formula & symmetry & case & method & volume [Å³/atom] & experimental value \\
\hline
cubic NiSi$_{2}$ & Fm$\bar{3}$m & - & PW91 & 14 & volume = 13.17 Å³/atom (diffraction) \\
tetragonal Cu$_{6}$TaNbTe$_{8}$ & P$\bar{4}$2m & - & PET-OMAD-S (machine-learned potential) & 25 & - \\
monoclinic Ge$_{3}$SiO$_{8}$ & P2/m & pressure: 10 GPa & DFT (r2SCAN) & 9 & - \\
BaZrO3 & P4mm & at 8 GPa & AM05 & 14 & BaZrO3 (Pm-3m) at ambient pressure: volume = 14.73 Å³/atom (diffraction) \\